DFT results

We ran GGA-PBEsol on body-centered tetragonal In and found that its mean atomic volume is 25.9 Å³ per atom. In the lab, In (I4/mmm) shows a volume of 25.49 Å³/atom (diffraction).
We ran SevenNet-l3i5 (machine-learned potential) on Al4SbAs3 (space group Amm2) and found that its formation energy per atom is -0.39 eV atom⁻¹.
We ran RPBE on a two-dimensional structure of CaCdCl4 and found that its CBM depth below vacuum is 4.04 eV.
We ran PET-OMAD-S (machine-learned potential) on SnTiN2 (space group Ima2) (remark: without LO-TO splitting) and found that its highest phonon wavenumber at q = 0 (without LO–TO splitting) is 779 cm^-1.
When 3C-SiC (space group F-43m) (at 10 GPa) is calculated with GW (G₀W₀@PBE), the theoretical band-gap energy is 2.21 eV. Experimentally, SiC (3C, F-43m) at ambient pressure has a band gap of 2.2 eV (298 K).
When MgLu2TiO6 (space group P4/mmm) is calculated with GGA-PBEsol, the theoretical band-gap energy is 2.05 eV.
We ran PBE+D3(BJ) on AsSb3Se3Te3 (space group Cm) (at 4 GPa) and found that its distance from arsenic to the furthest atom in its first coordination sphere is 2.681 angstrom and its ΔV/V0 is -9.957 %.
When MgCdZn2S4 (space group P3m1) (+1.5% uniaxial strain along [11-20], other dimensions held) is calculated with PBE0@PBE, the theoretical band-gap energy is 3.26 eV.
When ScIn2GaN4 (space group Cmmm) is calculated with GLLB-SC, the theoretical minimum direct band gap is 1.107 eV.
We ran SCAN on MgCu2-type ZrV2 (-1% biaxial strain in the (110) plane) and found that its density of states N(E) averaged over approximately EF ± 0.2 eV is 1.890 states/eV per atom, its E_strained − E_unstrained is -0.315 meV atom⁻¹ and its average in-plane normal stress (+ tensile, − compressive) is -0.279 GPa.
When HfWN2 (space group P-6m2) (at 4 GPa) is calculated with GGA-PBEsol, the density of states N(E) averaged over approximately EF ± 0.2 eV is 0.314 states/eV per atom and the ⟨vF⟩ is 2.874 10⁵ m/s.
When In4NSb3 (space group P-4m2) is calculated with LDA, the density of states N(E) averaged over approximately EF ± 0.2 eV is 0.214 states/eV per atom.
When CoPtNi (space group Imm2) (+0.75% uniaxial strain along [100]) is calculated with GGA-PBEsol, the mean atomic volume is 12.1 Å³ per atom.
When WMoSSe3 (space group P3m1) (+1.5% biaxial strain in the (0001) plane) is calculated with PBE+D3(BJ), the strain perpendicular to the (0001) plane is -0.566 %.
When Zr2CN (space group R-3m) (+1.5% biaxial strain in the (0001) plane, other dimensions held) is calculated with GGA-PBE, the average distance from each atom to its closest neighbor is 2.347 angstrom, the shortest Zr–neighbor distance in the first coordination shell is 2.343 angstrom and the distance from zirconium to the furthest atom in its first coordination sphere is 2.360 angstrom.
When Sn2Ge2S7Se (space group P3m1) (at 4 GPa) is calculated with PET-OMAD-S+D3(BJ) (machine-learned potential), the mean atomic volume is 18.4 Å³ per atom.
We ran BKS (force field) on α-quartz SiO2 (+2% biaxial strain in the (0001) plane, other dimensions held) and found that its E_strained − E_unstrained is 3.007 meV atom⁻¹ and its average in-plane normal stress (+ tensile, − compressive) is 1.812 GPa.
When CdSnO2 (space group P4mm) is calculated with rev-vdW-DF2 (remark: without LO-TO splitting), the highest phonon wavenumber at q = 0 (without LO–TO splitting) is 468 cm^-1.
We ran GGA-PBE on Pb6S3SeTe2 (space group C2/m) (+1.6% uniaxial strain along [100], other dimensions held) and found that its average distance from each atom to its closest neighbor is 3.068 angstrom, its shortest Te–neighbor distance in the first coordination shell is 3.236 angstrom and its distance from tellurium to the furthest atom in its first coordination sphere is 3.275 angstrom.
When MnCoGa2 (space group Fm-3m) is calculated with MACE-MPA-0 (machine-learned potential), the formation energy per atom is -0.18 eV atom⁻¹.
We ran LDA on Nb2WMoSi8 (space group Cmm2) and found that its density of states N(E) averaged over approximately EF ± 0.4 eV is 0.267 states/eV per atom.
We ran PET-OMAD-S (machine-learned potential) on NbP (space group I41md) and found that its c44 is 91.17 GPa, its isotropic Poisson ratio (VRH) is 0.276, its vL (polycrystal) is 6.752 km s⁻¹, its isotropic aggregate VS is 3.757 km s⁻¹ and its Debye temperature from elastic wave velocities is 498.8 K. Experimentally, NbP (I41md) has a C44 of 109 GPa (tetragonal non-centrosymmetric, single crystal, 77 K, ultrasound pulse-echo).
We ran GGA-PBE on CdHgMg2Se4 (space group Pmm2) and found that its distance from cadmium to the furthest atom in its first coordination sphere is 2.679 angstrom.
When WGeSi2O8 (space group P3) is calculated with r²SCAN, the formation energy per atom is -2.14 eV atom⁻¹.
We ran WC on SnSi3O8 (space group C2) (remark: doubtful) and found that its hole effective mass mh* harmonically averaged over directions is 4.612 m_0.
When Li6InAuS4 (space group R-3) is calculated with PET-OMAD-S (machine-learned potential), the mean atomic volume is 17.9 Å³ per atom.
We ran r²SCAN on CuInO2 (space group R-3m) (on the lattice of CuRhO2) and found that its average distance from each atom to its closest neighbor is 1.844 angstrom and its mean bond length between the In site and its 6 nearest neighbours is 2.085 angstrom.
When Pb3HgVP4 (space group P-43m) is calculated with PET-MAD-S 1.6 (machine-learned potential) (remark: doubtful: the cell is unstable against strain in DFT), the bulk modulus B0 is 49 GPa.
When Sr3MgHF7 (space group Amm2) is calculated with SevenNet-0 (machine-learned potential), the mean atomic volume is 15.1 Å³ per atom.
We ran GGA-PBE on CdZn3O4 (space group Amm2) (-1% biaxial strain in the (001) plane) (remark: doubtful: the gap is so narrow that the bands may be inverted) and found that its me* is 0.06 m_0.
When WB4 (space group Immm) is calculated with GGA-PBEsol, the crystallographic density Dx is 8.923 g cm⁻³, the average distance from each atom to its closest neighbor is 1.871 angstrom, the a-axis length is 2.956 angstrom, the lattice parameter b is 4.952 angstrom, the cell parameter along the c axis is 5.773 angstrom and the mean bond length between the W site and its 12 nearest neighbours is 2.275 angstrom. Experiment gives WB4 (P63/mmc) a density of 10.158 g/cm³.
We ran GGA-PBE on HfSn3O8 (space group P-4m2) and found that its formation energy per atom is -1.99 eV atom⁻¹.